First-principles data

GaAl₃P₃Sb [Pmm2] was studied in r²SCAN, where its V/N equals 22.5 Å^3/atom. Within PBEsol, LiNbO3-type magnesium titanium trioxide (ε_biax = +1% in the (101̄0) plane) is found to have a strain energy of 1.868 meV/atom and a mean biaxial stress (tension positive) of 2.906 GPa. ilmenite CdSnO3 [R-3] (-0.75% uniaxial strain along [11-20]) was studied in HSE06, where its V/N equals 13.0 Å^3/atom. Within HISS, Cd₃Zn₂SeTe₄ [R3m] is found to have a computed Eg^dir of 1.667 eV. ScNbO4 [I41/a] (on the lattice of LuNbO4) was studied in mBEEF, where its computed E_gap equals 3.83 eV. In the lab, unstrained ScNbO4 (monoclinic wolframite-type, P2/c) shows a band gap of 4.8 eV (powder, UV-vis diffuse reflectance). Within HSE06, MgCd₂Se₃ [Cmc2₁] is found to have a computed E_gap of 2.22 eV. Within r2SCAN+SOC, Ra₂LaMoO₆ [Fm3̄m] (biaxially strained by -1.5% in the (001) plane, cell otherwise fixed) is found to have an electronic density of states near the Fermi level (within about 0.2 eV) of 0.402 states/eV per atom, a strain energy of 8.005 meV/atom and a mean biaxial stress (tension positive) of -5.411 GPa. Within LDA, HgI₃ [C2] (remark: doubtful: it relaxed to a cell whose proportions differ from the given one's by over 8%) is found to have a computed Eg^dir of 1.506 eV. Ba₄TeO₃ [Pm3̄m] was studied in PBEsol, where its mean high-frequency relative permittivity equals 5.328, its orientationally averaged refractive index in the long-wavelength limit equals 2.308 and its birefringence n∥ − n⊥ relative to the optic axis equals 0.000. Ga₅AlP₄Sb₂ [Pmm2] (ε_biax = -0.75% in the (001) plane) was studied in B1WC, where its computed Eg^dir equals 1.107 eV. Cd₂HgZnS₄ [R3m] (+3% uniaxial deformation along [11̄00], cell otherwise fixed) was studied in GW (G0W0 from r2SCAN), where its computed Eg^dir equals 1.385 eV. Within PET-OMat-S (machine-learned potential), HfTi2In3 [P-3m1] (remark: without LO-TO splitting) is found to have an ω_max(Γ) of 202 1/cm. Ca₂LaO₂ [R3̄m] was studied in r2SCAN+rVV10, where its E_f equals -2.44 eV/atom. Within r2SCAN+rVV10, Li₂MgZnN₂ [R3m] (remark: doubtful: it includes the strain energy of another functional's geometry) is found to have an E_f of -0.65 eV/atom. Within HSE06, MgCN2 [R-3m] (+3% uniaxial strain along [0001]) is found to have a computed Eg^dir of 5.893 eV. β-trigermanium tetranitride [P6₃/m] (pressure: 10 GPa) was studied in r2SCAN+D3(BJ)-ATM, where its V/N equals 11.7 Å^3/atom.